Simulation summary

With AM05, we obtain for rutile (TiO₂) (remark: without LO-TO splitting) an ω_max(Γ) of 789 cm^-1. As measured, TiO2 (P42/mnm) has a highest zone-centre phonon of 826 cm⁻¹ (rutile, Raman).
With PBE0@PBE, we obtain for Al1 Ga3 O6 (space group Cm, #8) (ε_biax = -0.5% in the (100) plane) a computed minimum direct energy gap of 4.954 eV. In experiments on Al0.5Ga1.5O3 (alloy, monoclinic beta, C2/m), the band gap is 5.15 eV (film, XPS energy loss onset).
Calculations on Hf1 O8 Zr3 (space group Pmm2, #25) (+0.75% strain applied along the [100] axis) with DFT-PBEsol yield a strain energy per atom of 0.415 meV/atom and a stress along the uniaxial loading direction (positive for tension) of 1.772 GPa.
Calculations on Al3 Ga1 N6 Sc2 (space group Cm, #8) (-0.5% strain applied along the [100] axis) with MACE-MPA-0 (machine-learned potential) yield a volume of 10 Å3/atom.
With PET-OMat-S (machine-learned potential), we obtain for O4 Ta1 V1 (space group P-42₁m, #113) (remark: without LO-TO splitting) an ω_max(Γ) of 817 cm^-1.
With DFT-PBE, we obtain for Cl1 H2 Y1 (space group P6/mmm, #191) a Hill-averaged shear modulus G_H of 23.94 GPa, an aggregate Young's modulus Y (VRH) of 62.86 GPa, an elastic constant C11 of 114.4 GPa, an elastic constant C12 of 31.08 GPa and an elastic constant C13 of 1.68 GPa.
Calculations on Sn2SSe (space group P21/c) with TPSS (remark: doubtful: it includes the strain energy of another functional's geometry) yield a ΔE vs. Pmn21 order of 1.374 meV/atom.
Calculations on Ge1 Nb1 O8 Si1 Y1 (space group I-4m2, #119) with SevenNet-l3i5 (machine-learned potential) yield a ΔH_f of -2.6 eV/atom.
Calculations on Hf1 O4 Zr1 (space group P-4m2, #115) (+1% strain applied along the [110] axis) with PET-OMat-S+D3(BJ) (machine-learned potential) yield a strain energy per atom of 1.457 meV/atom and a stress along the uniaxial loading direction (positive for tension) of 4.208 GPa.
With SevenNet-l3i5 (machine-learned potential), we obtain for Ge1 Ru4 Sn3 (space group R3, #146) a bulk modulus B_0 of 129 GPa.
With DFT-HSE06, we obtain for Ge1 Hf1 O4 (space group Cmmm, #65) a computed minimum direct energy gap of 3.148 eV.
With DFT (LDA), we obtain for La1 Nd1 O3 (space group P3m1, #156) (ε_biax = -1.6% in the (0001) plane) a maximum spin magnetic moment on a single atom of 2.798 μB, a strain energy per atom of 6.563 meV/atom and a direction-averaged in-plane stress σ_ip (positive for tension) of -4.382 GPa.
Calculations on Mo1 Re1 S2 Te2 (space group P-6m2, #187) with DFT-PBEsol (remark: doubtful: it includes the strain energy of another functional's geometry) yield a ΔH_f of -0.3 eV/atom.
Calculations on Co2 Ni1 Ru2 Si10 (space group R3m, #160) (ε_biax = +1% in the (0001) plane) with DFT-r2SCAN yield a lattice strain Δd/d_0 of the (0001) planes of -0.749 %.
With PET-OMat-S (machine-learned potential), we obtain for In1 N2 Sc1 (space group C2/m, #12) a Hill-averaged shear modulus G_H of 104.2 GPa, an aggregate Young's modulus Y (VRH) of 261.6 GPa, a ν (Hill average) of 0.255, an aggregate compressional wave velocity V_P of 7.068 km s⁻¹, a transverse acoustic velocity v_T in polycrystalline form of 4.055 km s⁻¹ and a Debye temperature Θ_D from the average sound velocity of 581.0 K.
With DFT-PBEsol, we obtain for Hg1 Mg1 Na1 Nd1 (space group F-43m, #216) (+2% [001] uniaxial strain, lateral dimensions fixed) (remark: not the ground state) a nearest-neighbor distance averaged over all atoms of 3.258 angstrom, a smallest first-neighbour distance of neodymium of 3.258 angstrom and a maximum first-shell bond length around neodymium of 3.258 angstrom.